Compound & Symmetry & System & Method & Remark & Result & measured \\
\hline
wurtzite GaN & - & - & PET-MAD-S 1.6 (machine-learned potential) & - & bulk modulus B 189 GPa & bulk modulus 210 GPa (wurtzite, Brillouin scattering) \\
intermetallic MoRu2 & I4/mmm, tetragonal & - & GGA-PBEsol & - & in-plane ρλ product 4.000 10⁻¹⁶ Ω m²; (ρλ)_c 5.206 10⁻¹⁶ Ω m² & - \\
BN & P-6m2 & started as WC type & LDA & - & N(E) within ~0.2 eV of EF 0.218 states/eV per atom; average Fermi velocity 8.629 10⁵ m/s & - \\
dolomite CaMgC2O6 & - & - & optB88-vdW & - & E_mix (ref. CaCO3 and MgCO3, both R-3c) -3.617 meV per atom & - \\
Hf2TiZrN4 & I-4m2 & - & RPBE & - & ΔHf -1.54 eV per atom & - \\
rock-salt CsCl & Fm-3m, cubic & - & GGA-PBE & without LO-TO splitting & highest Γ-point phonon frequency 87 cm⁻¹ & CsCl (Pm-3m): highest zone-centre phonon 101 cm⁻¹ (film, far-infrared transmission) \\
yttrium zirconium boride (YZr3B8) & P6/mmm, hexagonal & - & PET-OMAD-S (machine-learned potential) & - & ΔHf -0.97 eV per atom & - \\
α-B & R-3m & at 7.5 GPa & optB88-vdW & - & calculated electronic band gap 1.35 eV & B (phase not stated) at ambient pressure: band gap 1.53 eV (298 K) \\
zinc-blende ZnSe & - & +2% (001) biaxial strain, out-of-plane dimension fixed & GGA-PBEsol & - & E_strained − E_unstrained 6.244 meV per atom; ⟨σ∥⟩ (tension positive) 2.594 GPa & - \\
CsO3Cl & R3m & on the lattice of RbO3Cl & GGA-PBEsol & - & hole effective mass mh* harmonically averaged over directions 1.846 mₑ & - \\
zinc telluride (ZnTe) & R3m, rhombohedral & - & GGA-PBEsol & - & ΔHf -0.40 eV per atom & ZnTe (F-43m): formation enthalpy -28.1 kcal/mol (298 K) \\
cubic NbC & - & - & LDA & - & N(E) within ~0.2 eV of EF 0.357 states/eV per atom; average Fermi velocity 8.245 10⁵ m/s; polarization-averaged intraband plasma energy 7.614 eV; orientation-averaged ρλ product 7.064 10⁻¹⁶ Ω m² & - \\
moissanite-6H (SiC) & - & - & HSE06@PBE & - & calculated electronic band gap 2.97 eV & band gap 3.0 eV (6H, 298 K) \\
CaAs2O6 & P-31m, trigonal & - & PET-OMAD-S (machine-learned potential) & - & Tr(κL)/3 at 300 K 13.27 W/m-K; basal-plane (⊥ c) lattice thermal conductivity at T = 300 K 16.95 W/m-K; κL,c(300 K) 5.930 W/m-K; isotropic average of the lattice thermal conductivity tensor at 300 K in the absence of isotopic disorder 13.36 W/m-K & - \\
zirconium hafnium nitride (ZrHf3N4) & Pm-3m, cubic & - & PET-OMAD-S (machine-learned potential) & - & lowest zone-center optical phonon frequency (negative if imaginary) 142.4 cm⁻¹ & - \\
Cu & Fm-3m & at 1.5 GPa & EAM (force field) & - & cell volume per atom 11.7 Å^3/atom & Cu (Fm-3m) at ambient pressure: volume 11.58 Å³/atom (diffraction) \\